Calculated properties

WAl6 in Cmcm, elements: metals; DFT-r2SCAN; energy of the cheapest swap of two unlike atoms 0.76 eV
Nb in P6/mmm; DFT-r2SCAN; magnetic moment 0.00 μB per atom
Be2GaSi2N5 in C222_1; DFT-r2SCAN; density 3.98 g/cm³; energy above competing phases 38 meV/atom; cohesive energy 5.57 eV/atom
Ag3Cl2F2 in P-1; DFT-r2SCAN; elongation of the equilibrium shape 1.22; flatness of the equilibrium shape 1.24; share of the equilibrium shape on its main form of face 20 %; mean surface energy of the equilibrium shape 0.23 J/m²; formation energy of a 5 nm particle -0.897 eV per atom; sphericity of the equilibrium shape 0.88
Al2Cr2Te5 in P63/mmc; r²SCAN+rVV10; volume 28.5 Å³ per atom
MgBeSi2P4 in Pc; DFT-HSE06; formation energy -0.44 eV per atom
Co3CdN in Pm-3m, compare: elements; DFT (LDA); volume in LDA 10.42 Å³ per atom; formation energy in LDA -0.160 eV per atom; largest moment on an atom in LDA 0.64 μB; vs measured: volume = 11.34 Å³/atom (diffraction)
TiTa2Au2C2 in R-3m; DFT-r2SCAN; volume 13.9 Å³ per atom
Fe8Sb2O15 in R32; r²SCAN+U; magnetic moment 0.00 μB per atom
Ba5Hf12N18 in P-31m; DFT-r2SCAN; bulk modulus 162 GPa
MgAl2O4 spinel; evGW0 from r²SCAN; least direct gap by evGW0 9.10 eV
Sr2Mg3Se5 in C2/m; DFT-r2SCAN; electronic permittivity by r2SCAN 5.48
YMnGe(001) slab in P4/nmm, slab: large; DFT-r2SCAN; adsorption energy of NH by r2SCAN -0.81 eV; adsorption energy of NH2 by r2SCAN -1.69 eV; adsorption energy of NH less that of NH2 by r2SCAN 0.88 eV
Ca2CuAlO3S in P4/nmm; DFT-r2SCAN; formation energy -2.62 eV per atom
Gd3O(CO3)3(OH) in C2, site: Gd6; r²SCAN+U, at the ground state's structure; estimated depth of Ce³⁺'s 5d level below the conduction band 0.70 eV
CaY3CuAu3Si4 in Cmcm; DFT-r2SCAN; magnetic moment 0.00 μB per atom
Li2FeW3O12 in P-1; r²SCAN+U; density 6.96 g/cm³; energy above competing phases 70 meV/atom
Be27TeS26 in F-43m; G0W0 with spin-orbit coupling; calculated band gap 4.28 eV
HgCdIn4Se8 in F-43m, start: r²SCAN; GW (G0W0 from r²SCAN); calculated band gap 0.68 eV
γ-MoNi3; DFT-r2SCAN; shear modulus 98 GPa; Young's modulus 262 GPa
Ga10Se13 in R3; the study of doping limits (r²SCAN+rVV10, against HSE06's band edges); p-type doping limit above the valence-band top 0.71 eV; n-type doping limit below the conduction-band bottom 1.05 eV; lower doping limit 0.71 eV
YBiO4 in P2/c; r²SCAN+rVV10; formation energy -2.28 eV per atom
CsAgIn4 in P4/nmm; r²SCAN+rVV10; shear modulus 10 GPa; Young's modulus 27 GPa
Cs2CaLu4Te8 in Pmma; DFT-HSE06; calculated least direct gap 1.67 eV; calculated band gap with spin-orbit coupling 1.33 eV
Bi2Cr5O18 in C2; r²SCAN+rVV10; density 4.28 g/cm³; energy above competing phases 50 meV/atom; cohesive energy 4.64 eV/atom
GaSb-I; HSE06+D3; magnetic moment 0.00 μB per atom
CaLaGe3 in Cmcm; DFT-r2SCAN; formation energy -0.74 eV per atom
SrCaS2 in R-3m; DFT-r2SCAN; formation energy -2.45 eV per atom
AgNiVO4 in R-3; r²SCAN+rVV10; mean surface energy of the equilibrium shape 0.71 J/m²; share of the equilibrium shape on its main form of face 48 %; flatness of the equilibrium shape 1.18; elongation of the equilibrium shape 1; sphericity of the equilibrium shape 0.89; formation energy of a 5 nm particle -1.601 eV per atom
CaSi2Se5 in Cmce, (010) surface; DFT-r2SCAN; surface energy 0.17 J/m²
B3C2N5 in P3m1, scheme: MBD-FI, parts: layers; HSE06 without dispersion (on r²SCAN+rVV10's structures); exfoliation energy in HSE06 without a dispersion term 45.8 meV/Å²
W2Be3Si(211) slab in P4_332; DFT-r2SCAN; surface energy 2.67 J/m²